First-principles data

lithium scandium bismuth sulfide (Li2ScBiS4) in C2/m, (010) surface plane, 7.6 Å film | PBEsol | computed direct band gap 2.338 eV
tin silicide (SnSi3) in P3m1, (11-20) surface plane, 8.1 Å film, hydrogen-capped | HSE03 | computed direct band gap 2.392 eV
α-cristobalite O2Si (001), 7.1 Å film | HSE06@PBE | computed direct band gap 5.443 eV; vs lab value: bulk O2Si (P42/mnm): optical gap 8.75 eV (single crystal, 290 K, optical absorption threshold)
AlGeHSr (11-20) in P3m1, 8.5 Å film | PBEsol | computed direct band gap 0.853 eV
zinc-blende AlN (110), 6.2 Å film | r²SCAN | computed direct band gap 3.248 eV; vs lab value: AlN (F-43m): smallest direct gap 5.93 eV (film, spectroscopic ellipsometry)
Bi2TeSe2 in C2/m, sheet, 1 layer | HSE06 | computed direct band gap 1.735 eV; vs lab value: bulk Bi2TeSe2 (alloy, R-3m): band gap 0.25 eV (ARPES at 10-80 K)
BiSbSeTe2 in C2/m, free-standing 2D crystal, 2 layers | HSE06@PBE | computed direct band gap 0.760 eV
As2In6P3Sb (10-10) in P31m, 13.0 Å film | HSE06 | computed direct band gap 1.454 eV
silver lithium chloride (AgLiCl2) in R-3m | PBE | computed direct band gap 2.886 eV
clinopyroxene MgGeO3 in C2/c, (001) surface, 10.3 Å film | HSE06@PBE | computed direct band gap 3.800 eV; vs lab value: bulk MgGeO3 (Pbca): optical gap 5.68 eV (polycrystal, 295 K, diffuse reflectance)
indium aluminum antimonide (InAlSb2) in P3m1, (11-20) surface plane, 6.7 Å film | PBEsol | computed direct band gap 0.906 eV
BrIPb in R3m | HSE06@PBE | computed direct band gap 3.111 eV